DFT results

PbSe3 (P21/m), no spin / rev-vdW-DF2 / atomic volume 29.3 Å3/atom
(010)-oriented SnIrSe surface (P2₁/c, No. 14) / r²SCAN+rVV10 / γ_surf 1.44 J/m2
KTbGeS₄ (P2₁, No. 4) / the study of doping limits (r²SCAN, against HSE06's band edges) / n-type dopability limit below the conduction-band minimum (CBM) 0.98 eV
(202̄1)-oriented SrAl₅ surface (P6/mmm, No. 191) / r²SCAN+rVV10 / E_vac − E_F 3.39 eV
NiMnSc2O6 (P21/c) / r²SCAN+U / bulk modulus K 201 GPa
AgCuZrTe₃ (C2/m, No. 12) / r²SCAN+rVV10 / formation energy per atom -0.59 eV atom⁻¹
Lu3SiC (Cmcm) / DFT (r2SCAN) (remark: the magnetic order is undecided) / magnetic moment per atom 0.00 μ_B/atom
pyrochlore ytterbium stannate / DFT (r2SCAN) (remark: the magnetic order is undecided) / max. atomic moment 0.90 μ_B / magnetic polarization J 0.17 T / energy gain of the FM state over the most stable alternative spin configuration 0.0 meV per magnetic atom; vs experiment: ordered moment = 1.1 μB (for Yb, at 0.052 K, by neutron diffraction, on a powder)
MgHf₅N₅ (C2/m, No. 12) / DFT (r2SCAN) / formation energy per atom -1.65 eV atom⁻¹
ordered HgSe₀.₈S₀.₂ (R3m, No. 160) / r²SCAN+rVV10 / shear modulus μ 12 GPa / Young's modulus E 35 GPa
Bi16MnSn15O56 (P-1) / DFT (r2SCAN) / atomic volume 13.7 Å3/atom
(101̄0)-oriented Mg₃HfCu₈ surface (P3m1, No. 156) / DFT (r2SCAN) / γ_surf 1.52 J/m2
CuGe12Si16P3 (P1) / DFT (r2SCAN) / magnetic moment per atom 0.00 μ_B/atom
(010)-oriented TiCu₂ surface (Cmcm, No. 63) / DFT (r2SCAN) / γ_surf 1.82 J/m2
Ir3Sn4 (Pnma) / DFT-PBEsol / bulk modulus K 145 GPa
KCaBr3 (Pnma), neutral Ca vacancy / r²SCAN+rVV10 / total magnetic moment difference (cell with one vacancy minus perfect cell) 0.00 μ_B